PET-OMat-S (machine-learned potential) run on PbSiGe6 (Amm2) finished: average volume per atom = 25.7 Å3/atom
LDA run on fluorite-type barium fluoride (remark: without LO-TO splitting) finished: top zone-centre optical mode = 257 cm^-1 [measured: highest zone-centre phonon 240.9 cm⁻¹ (fluorite, single crystal, 300 K, Raman spectroscopy)]
PBEsol run on Al3As2Sb (P3m1), +1.5% (10-10) biaxial strain, out-of-plane dimension fixed (remark: without LO-TO splitting) finished: top zone-centre optical mode = 353 cm^-1
PET-OMAD-S (machine-learned potential) run on Ga3N2Bi (I-4m2) finished: bulk modulus K = 87 GPa
PBEsol run on LiPb2ReO6 (Fm-3m) finished: ΔEf = -1.54 eV atom⁻¹
PBE run on Sn2Cd2Se3Te (Pmmm), ε_biax = +2.25% in the (001) plane finished: average volume per atom = 27.6 Å3/atom
PET-OMAD-S (machine-learned potential) run on alpha-zirconium, +0.5% strain applied along the [0001] axis (remark: without LO-TO splitting) finished: top zone-centre optical mode = 160 cm^-1
r2SCAN run on KRbInAgCl6 (F-43m) (remark: doubtful) finished: directional harmonic mean hole mass ⟨1/mh*⟩⁻¹ = 0.682 m_0
PBEsol run on Sr2TiMnO6 (P4/mmm) (remark: not the ground state) finished: average volume per atom = 11.3 Å3/atom
PBEsol run on Pd2Ni6Ge7Si (Pm), ε_biax = -1% in the (001) plane finished: calculated bandgap = 0.00 eV
PBE run on LaRuCo2Ga6 (Cmcm) finished: ΔEf = -0.33 eV atom⁻¹
PBEsol run on full-Heusler MnFe2Si, uniaxial ε_[111] = +2.4%, ε⊥ = 0 finished: N(E) within ~0.2 eV of EF = 1.003 states/eV per atom, average band velocity magnitude at EF = 1.307 10⁵ m/s, spin polarization near the Fermi level = 97.77 %, largest on-site spin moment = 2.447 μB, strain energy = 8.973 meV/atom, stress along the uniaxial loading direction (positive for tension) = 11.01 GPa
PBEsol run on Ti2CrCN2 (P-3m1), ε_biax = -1.5% in the (11-20) plane finished: unit cell dimension a = 2.963 Å, c-axis length = 7.027 Å, D_calc = 5.769 g/cc, mean nearest-neighbour distance = 2.053 Å, minimum first-shell coordination distance d_min of N = 2.021 Å, maximum first-shell N–neighbour separation r_max = 2.107 Å
r2SCAN+rVV10 run on PbGeO2 (P4mm) finished: directional harmonic mean hole mass ⟨1/mh*⟩⁻¹ = 1.083 m_0
PBEsol+D3 run on wurtzite MgO (P63mc) finished: average electron effective mass = 0.32 m_0
SCAN run on hexagonal vanadium diboride finished: average volume per atom = 7.8 Å3/atom [measured: volume 7.82 Å³/atom (diffraction)]
HSE06@PBE run on 2H-silver gallium oxide, ε_biax = -1.2% in the (0001) plane finished: calculated direct band gap = 3.197 eV [measured: unstrained AgGaO2 (β, Pna21): band gap 2.1 eV]
SevenNet-l3i5 (machine-learned potential) run on B4 zinc(II) oxide, +2% strain applied along the [1-100] axis finished: lowest ω_opt(Γ) (< 0 if imaginary) = 90.91 cm^-1
PBE run on vacancy-ordered double perovskite cesium hexachloroplumbate(IV) (Fm-3m) finished: D_calc = 3.587 g/cc, mean nearest-neighbour distance = 2.853 Å, unit cell dimension a = 10.83 Å, ⟨d⟩ from the Pb site to its 6 NNs = 2.574 Å [measured: a = 10.44 Å (K2PtCl6 type (J1_1))]
r2SCAN run on PbSi2Ge3 (Cm) finished: average volume per atom = 24.3 Å3/atom
AM05 run on cubic lanthanum aluminum oxide (Pm-3m) finished: ΔEf = -3.35 eV atom⁻¹ [measured: LaAlO3 (perovskite, R-3c): formation enthalpy -1801.6 kJ/mol (298 K)]
r2SCAN run on scheelite-type silver perrhenate, ε_biax = +3.6% in the (100) plane finished: directional harmonic mean hole mass ⟨1/mh*⟩⁻¹ = 2.427 m_0, strain energy = 6.259 meV/atom, ⟨σ∥⟩ (tension positive) = 2.039 GPa
PET-MAD-S 1.6 (machine-learned potential) run on AuScGa2 (Fm-3m) finished: average volume per atom = 17.2 Å3/atom
SevenNet-l3i5 (machine-learned potential) run on Ga6AlP2As5 (Cm) finished: lowest ω_opt(Γ) (< 0 if imaginary) = 65.60 cm^-1
PBE run on LiAlTi2O6 (Pmm2), P = 6 GPa finished: average volume per atom = 10.8 Å3/atom
PBEsol run on CuSiSb2 (P4/mmm) (remark: doubtful) finished: N(E) within ~0.2 eV of EF = 0.484 states/eV per atom, average band velocity magnitude at EF = 10.07 10⁵ m/s
PBE run on HfNbC2 (P-6m2) finished: average volume per atom = 12.2 Å3/atom
PBE run on Ba4Se3O (Pm-3m) finished: ΔEf = -2.01 eV atom⁻¹
PBE run on Pt3PdSi4 (Pm), -2.4% (001) biaxial strain, out-of-plane dimension fixed finished: N(E) within ~0.2 eV of EF = 0.238 states/eV per atom, ⟨σ∥⟩ (tension positive) = -10.15 GPa
PBEsol run on diplatinum silicide (I4/mmm), ε_biax = -1% in the (001) plane finished: lattice strain perpendicular to the (001) planes = 1.243 %
PBEsol run on SnPb3Te4 (Pm-3m) finished: ΔEf = -0.34 eV atom⁻¹
PBEsol run on Cd2SeTe (R3m) finished: average volume per atom = 31.2 Å3/atom